Computed values

| crystal | space group | experiment | functional | result |
|---|---|---|---|---|
| Ni2HfSb | P63/mmc | - | DFT-PBEsol | density 11.32 g/cm³; energy above competing phases 11 meV/atom; states at Fermi level 0.69 per eV per atom |
| Pd2Sb3Se | P-3m1 | - | r2SCAN+rVV10 | bulk modulus 68 GPa |
| MgS | F-43m | MgS (Fm-3m): cohesive energy 4.04 eV per atom (with the zero-point energy taken out); MgS (cubic, Fm-3m): density 2.68 g/cm³ (theoretical density) | r2SCAN+rVV10 | density 2.09 g/cm³; energy above competing phases 56 meV/atom; cohesive energy 4.08 eV/atom |
| Hf2GaC | P63/mmc | - | DFT-r2SCAN | volume 16 Å³/atom |
| NaCa4B3N6 | Im-3m | - | DFT-r2SCAN | density 2.65 g/cm³; energy above competing phases -18 meV/atom; cohesive energy 5.33 eV/atom |
| Sc10Ge3Sb3 | Amm2 | - | DFT-r2SCAN | magnetic moment 0.0 μB/atom |
| La3Ga | Pm-3m | - | DFT-PBEsol | magnetic moment 0.0 μB/atom |
| ScZr5N4 | C2/m | - | DFT-PBEsol | bulk modulus 179 GPa |